When orthorhombic tritantalum pentanitride is calculated with HSE06+D3, the formation energy per atom is -1.14 eV/atom. Experiment gives it a formation enthalpy of -849.8 kJ/mol (powder, high-temperature oxide melt drop solution calorimetry). We ran r2SCAN+U on Cu2WO5 in C2/m and found that its formation energy per atom is -1.45 eV/atom. We ran r²SCAN on Ba3Cr2MoO9 in P63/mmc and found that its formation energy per atom is -2.78 eV/atom. We ran r2SCAN+rVV10 on Y2PdSb2 in P63mc and found that its formation energy per atom is -1.26 eV/atom. When ScCuGa5 in P4/mmm is calculated with r²SCAN, the formation energy per atom is -0.30 eV/atom. When ordered AgAlTe0.5S1.5 in C2 is calculated with r²SCAN, the formation energy per atom is -0.77 eV/atom. We ran r2SCAN+rVV10 on Ca2AgGaTe4 in I-42m and found that its formation energy per atom is -0.89 eV/atom. When Bi2Ge3O9 in P63/m is calculated with HSE, the formation energy per atom is -1.54 eV/atom.